Calculated properties

* GdCuOSe [P4/nmm], ε = +2.25% along [100], all other strain components zero: DFT-PBEsol ⟨d_NN⟩ 2.368 Å, shortest Se–neighbor distance in the first coordination shell 2.481 Å, distance from selenium to the furthest atom in its first coordination sphere 2.494 Å
* LaRu2Si2N [I4/mmm]: DFT-PBEsol DOS near E_F (about ±0.2 eV) 0.296 states/eV per atom, G_VRH 64.97 GPa, Hill-averaged Young's modulus 174.3 GPa, C11 252.5 GPa, C12 127.3 GPa, C13 153.8 GPa
* Ag2CuRu [P4mm]: HSE03 theoretical band gap 0.00 eV
* BiSbTe3 [P2/m], at a pressure of 1 GPa: PET-OMAD-S+D3(BJ) (machine-learned potential) volume per atom 30.0 Å³/atom
* Bi2VSbO8 [I-4]: DFT (LDA) (remark: doubtful: the cell and its end members may not have kept one structure) enthalpy of mixing ΔH_mix from the I41/a end members BiVO4 and BiSbO4 17.62 meV per atom
* ordered Sn0.5Ge0.5Se0.5Te0.5 [P2_1/m]: rVV10 volume per atom 29.9 Å³/atom
* Cu3Zn [P6_3/mmc]: r2SCAN+SOC DOS near E_F (about ±0.2 eV) 0.257 states/eV per atom
* L12 Fe3Pt, under biaxial strain of -2.4% in the (110) plane: TM DOS near E_F (about ±0.2 eV) 0.891 states/eV per atom, avg. Fermi velocity v_F 3.415 10⁵ m/s, spin polarisation in the vicinity of the Fermi level -58.08 %, maximum spin magnetic moment on a single atom 2.752 μ_B, E_strain 6.672 meV per atom, mean in-plane stress σ_∥ (positive = tensile) -5.213 GPa [lab value: unstrained Fe3Pt (ordered fcc, Pm-3m): ordered moment 2.7 μB (for Fe)]
* KCaBN2 [I-4m2]: EV93 effective mass of electrons 0.56 mₑ
* tetragonal perovskite SrRuO3 [I4/mcm], -1% strain applied along the [001] axis: DFT-PBEsol volume per atom 11.8 Å³/atom [lab value: unstrained SrRuO3 (Pnma): volume 12.08 Å³/atom (diffraction)]
* K4SiGeSb4 [I222], on the lattice of K4SiGeAs4: hybrid DFT (HSE06) theoretical minimum direct energy gap 0.753 eV
* MgSe [P4_2/mnm], under biaxial strain of +0.8% in the (100) plane: DFT (r2SCAN) E_strain 0.308 meV per atom, mean in-plane stress σ_∥ (positive = tensile) 0.256 GPa